crystal, space group, system, expt., theory, remark, result
CsCl-type LaHg, Pm-3m, "(110) surface, 13.8 Å film", -, PBE, -, electron work function 3.1 eV
Ga5Al3As8, P3m1, "neutral Ga vacancy (site 3 of 5), 48-atom cell", -, PBE, "doubtful: the moment doesn't fit the electron count, so bands are partly filled on this k-mesh", total spin magnetic moment of the cell 0.556 μ_B; highest spin magnetic moment among all atomic sites 0.055 μ_B
TiSi2O6, "C222, No. 21", -, -, B3LYP, -, computed VBM–CBM gap 6.2 eV
A15 Nb3Sn, Pm-3n, -, "NbSn0.3333 (alloy, Pm-3n): formation enthalpy = -21.59 kJ/mol, or -0.1678 eV/atom (298 K, Knudsen effusion mass spectrometry at high temperature)", r2SCAN, doubtful: it includes the strain energy of another functional's geometry, formation energy -0.2 eV/atom
ε-TaN, "P-62m, No. 189", "point defect C_N, substitution level 1/18", -, MACE-MPA-0 (machine-learned potential), -, substitution energy 1.7 eV
rhombohedral SbI3, -, -, band gap = 2.3 eV, HSE06, -, computed VBM–CBM gap 2.6 eV
(0001) phenacite-type Ge3N4 surface, -, 4.6 Å thick film, -, PBEsol+D3, doubtful: it includes the strain energy of another functional's geometry, surface formation energy 2.4 J m-2
(110) IrRhNiAl3 surface, "P4mm, No. 99", 6.3 Å thick film, -, PBE, -, electron work function 4.8 eV